DFT results

V$_{3}$Se$_{4}$ (C2/m) by PET-OMat-S (machine-learned potential) -> average volume per atom 18.0 Å3/atom; vs measured: volume = 18.24 Å³/atom (diffraction)
Ga$_{4}$TeSe$_{2}$S (P3m1) by PET-OMat-S+D3(BJ) (machine-learned potential) -> stiffness matrix element C44 8.49 GPa, ν$_{H}$ 0.259
MoB$_{2}$ (P6$_{3}$/mmc), +4.5% biaxial strain in the (11-20) plane by PET-OMat-S (machine-learned potential) -> strain energy E$_{s}$ 72.35 meV/atom, half-trace of the in-plane stress tensor (compression negative) 25.27 GPa
BaSrNb2O6 (P4/mmm), +1% biaxial strain in the (100) plane by SevenNet-l3i5 (machine-learned potential) -> strain energy E$_{s}$ 2.986 meV/atom, half-trace of the in-plane stress tensor (compression negative) 3.342 GPa
Na2LiSbO4 (P-6m2), +0.5% biaxial strain in the (0001) plane by MACE-MPA-0 (machine-learned potential) -> strain energy E$_{s}$ 0.345 meV/atom, half-trace of the in-plane stress tensor (compression negative) 0.806 GPa
Mo$_{4}$S$_{6}$SeTe (Pm) by GFN1-xTB (tight binding) (remark: doubtful: it relaxed to a cell whose proportions differ from the given one's by over 8%) -> average volume per atom 18.3 Å3/atom
L10 PtNi by AM05 -> average volume per atom 12.7 Å3/atom
LiMn$_{2}$S$_{4}$ (Fd-3m), -2.25% uniaxial strain along [110] by SevenNet-0 (machine-learned potential) -> average volume per atom 17.0 Å3/atom
Sn$_{4}$PbSi$_{3}$ (Pmm2), on the lattice of Sn4GeSi3 by LAK -> D(E) averaged from about 0.2 eV below to about 0.2 eV above E$_{F}$ 0.047 states/eV per atom
Mo$_{6}$C$_{5}$ (C2/m) by DFT-LDA -> formation energy from the elements -0.03 eV per atom
dolomite-type BaB2TiO6 (R-3) by DFT (r2SCAN) -> average volume per atom 12.1 Å3/atom; vs measured: volume = 11.92 Å³/atom (diffraction)
ZrHfO4 (Pmc21) by SevenNet-0 (machine-learned potential) -> formation energy from the elements -3.34 eV per atom
TiSiC$_{2}$ (P6$_{3}$mc) by DFT (PBEsol) -> frequency of the lowest Γ-point optical mode (negative values denote imaginary frequencies) 75.46 cm-1
double perovskite MgLa$_{2}$TiO$_{6}$, -1.5% biaxial strain in the (001) plane by PET-MAD-S 1.6 (machine-learned potential) -> strain energy E$_{s}$ 4.955 meV/atom, half-trace of the in-plane stress tensor (compression negative) -4.323 GPa
Co$_{2}$GaAl (P4/mmm), +2% biaxial strain in the (110) plane by AM05 -> average volume per atom 11.7 Å3/atom
GeSe, two-dimensional crystal, -2% biaxial strain in its plane by DFT (PBEsol) -> frequency of the lowest Γ-point optical mode (negative values denote imaginary frequencies) 69.77 cm-1